formula & space group & case & experiment & functional & remark & result \\
\hline
rhombohedral Sb$_2$SeTe$_2$ & R3m & +0.5% uniaxial strain along [1-100] & unstrained Sb2SeTe2 (R-3m): band gap 0.34 eV (296 K, optical transmission) & HSE06 & - & computed bandgap energy 0.29 eV \\
monoclinic Zn$_4$AlVO$_8$ & P2/m & - & - & MACE-MPA-0 (machine-learned potential) & - & mean atomic volume 10.6 A^3/atom \\
hexagonal TaC & P6$_3$/mmc & - & TaC (Fm-3m): volume 11.04 Å³/atom (diffraction) & BLYP & - & mean atomic volume 13.6 A^3/atom \\
Ge4SSeTe2 & Pm, No. 6 & under biaxial strain of -0.5% in the (010) plane & - & PBEsol & - & lattice parameter a 4.130 Å; lattice constant b 4.013 Å; c lattice constant 11.40 Å; mass per unit volume 5.777 g/cc; ⟨d$_{NN}$⟩ 2.659 Å; minimum first-shell coordination distance d$_{min}$ of Se 2.638 Å \\
orthorhombic CoFeB & Ima2 & - & - & MACE-MPA-0 (machine-learned potential) & - & heat of formation -0.30 eV per atom \\
Ag2PbO2 & C2/c & +3% biaxial strain in the (001) plane & unstrained Ag2PbO2 (C2/c): volume 17.30 Å³/atom (diffraction) & PBE & - & mean atomic volume 19.3 A^3/atom \\
rhombohedral ordered Sn$_{0.125}$Si$_{0.875}$ & R3 & at 4.5 GPa & - & PBEsol & - & volume change -4.978 % \\
monoclinic Ga$_5$AlP$_6$ & Cm & - & - & PBEsol & - & orientationally averaged effective hole mass (harmonic average) 0.285 m_e \\
Mn2SeTe & Cm & -2% biaxial strain in the (010) plane & - & PBEsol & - & lattice parameter a 7.004 Å; lattice constant b 4.301 Å; c lattice constant 6.918 Å; mass per unit volume 5.275 g/cc; ⟨d$_{NN}$⟩ 2.487 Å; minimum first-shell coordination distance d$_{min}$ of Te 2.628 Å \\
Sc2In2GaN5 & R3m & - & - & revPBE & doubtful: it includes the strain energy of another functional's geometry & heat of formation -0.63 eV per atom \\
monoclinic In$_6$AlSb$_2$As$_5$ & Cm & - & - & PET-OMat-S (machine-learned potential) & - & lowest Γ-point phonon frequency excluding acoustic modes (imaginary reported as negative) 35.13 cm-1 \\
CaO & - & +1% biaxial strain in the (001) plane & unstrained CaO (Fm-3m): electronic permittivity 3.4 (square of refractive index) & PBE & - & lowest Γ-point phonon frequency excluding acoustic modes (imaginary reported as negative) 234.8 cm-1; direction-averaged optical dielectric constant 3.779 \\
orthorhombic AlSb & Immm & - & AlSb (zincblende, F-43m): band gap 1.63 eV & HSEsol & - & computed bandgap energy 0.00 eV \\
cubic K$_2$TaNbO$_6$ & Fm$\bar{3}$m & - & - & HSE06 & - & computed minimum direct band gap 3.083 eV \\
anatase TiO$_2$ & I4$_1$/amd & started as C2/c & formation enthalpy -939.7 kJ/mol (anatase, 298 K) & r²SCAN & - & heat of formation -3.37 eV per atom \\
Ga2SbI & P-6m2 & - & - & rev-vdW-DF2 & - & DOS within ~0.2 eV of E$_F$ 0.422 states/eV per atom \\
orthorhombic In$_4$GaSb$_3$As$_2$ & Imm2 & - & - & PBE+D3(BJ) & - & computed bandgap energy 0.00 eV \\
trigonal SnPt$_2$S$_6$ & P$\bar{3}$1m & - & - & SevenNet-l3i5+D3(BJ) (machine-learned potential) & - & shear modulus (VRH average) 20.51 GPa; E$_{Hill}$ 52.85 GPa; elastic tensor component C$_{11}$ 127.2 GPa; elastic tensor component C$_{12}$ 45.80 GPa; elastic tensor component C$_{13}$ 22.18 GPa; elastic tensor component C$_{33}$ 32.97 GPa \\
monoclinic ordered W$_{0.75}$Mo$_{0.25}$O$_3$ & Cm & at 5 GPa & - & HSE06@PBE & - & computed bandgap energy 2.74 eV \\
α-Ga$_2$O$_3$ & R$\bar{3}$c & - & Ga2O3 (corundum, R-3c): highest zone-centre phonon 686.7 cm⁻¹ (film, Raman scattering) & PET-OMAD-S (machine-learned potential) & without LO-TO splitting & ω$_{max}$(Γ) 665 cm-1 \\
CrVBi2 & P-3m1 & - & - & PET-OMat-S (machine-learned potential) & - & shear modulus (VRH average) 31.03 GPa; E$_{Hill}$ 81.35 GPa; elastic tensor component C$_{11}$ 97.57 GPa; elastic tensor component C$_{12}$ 60.17 GPa; elastic tensor component C$_{13}$ 58.45 GPa; elastic tensor component C$_{33}$ 95.50 GPa \\
orthorhombic InGaAlN$_3$ & Cmc2$_1$ & - & - & PBEsol & doubtful & orientationally averaged effective hole mass (harmonic average) 0.508 m_e \\
orthorhombic Cu$_2$InAlO$_4$ & Imm2 & +0.5% biaxial strain in the (100) plane & - & PBE & - & computed minimum direct band gap 0.956 eV \\
hexagonal TaN & P6$_3$/mmc & -1% biaxial strain in the (11-20) plane & unstrained TaN (P63/mmc): volume 9.89 Å³/atom (diffraction) & PBE & - & mean atomic volume 10.6 A^3/atom \\